## NiMo (space group Pm-3m, No. 221)
mBEEF results
volume per atom: 12.9 Å^3/atom

## MgIn2 (space group I4/mmm, No. 139)
DFT (PBEsol) results
unit-cell edge length a: 3.294 Å
c lattice constant: 13.02 Å
crystal density: 5.972 g/cm³
mean nearest-neighbor separation: 3.148 Å
shortest In–X distance (X in the first shell): 3.148 Å
longest center-to-vertex distance in the In coordination polyhedron: 3.294 Å

## FeCo2Ni9 (space group P4/mmm, No. 123)
r2SCAN meta-GGA results
volume per atom: 10.7 Å^3/atom

## β-acetonitrile (C2H3N), +1.5% uniaxial strain along [010]
CHGNet 0.3.0+D3(BJ) (machine-learned potential) results
volume per atom: 9.9 Å^3/atom
experimental value: unstrained C2H3N (Cmc21): volume = 10.74 Å³/atom (206 K, diffraction)

## In2B3NSb4 (space group R3m)
r2SCAN meta-GGA results
near-Fermi-level density of states (DOS, window half-width ≈ 0.2 eV): 0.252 states/eV per atom

## SnPdTe3Se (space group P3m1, No. 156)
r2SCAN meta-GGA results
volume per atom: 27.0 Å^3/atom

## CaO2 (space group I4/mmm, No. 139), at 4 GPa
DD-RSH-CAM results
computed band gap: 7.07 eV

## CuS2O7 (space group P-1), on the lattice of CdS2O7
HSE06 hybrid DFT results
computed band gap: 3.25 eV

## ScGeSbSe4 (space group R3m, No. 160), +1.6% biaxial strain in the (0001) plane
rev-vdW-DF2 results
computed minimum direct band gap: 0.262 eV

## TiHf2S5Se (space group Cm, No. 8)
HSE06+D3 results
volume per atom: 22.1 Å^3/atom

## PbBrCl (space group Cmmm, No. 65)
DFT (PBEsol) results
electron band mass: 0.31 m₀

## SnBiS (space group C2/m, No. 12), at 1.5 GPa
r2SCAN+rVV10 results
unit-cell edge length a: 15.15 Å
b: 3.487 Å
c lattice constant: 7.253 Å
crystal density: 6.897 g/cm³
mean nearest-neighbor separation: 2.599 Å
shortest Sn–X distance (X in the first shell): 2.428 Å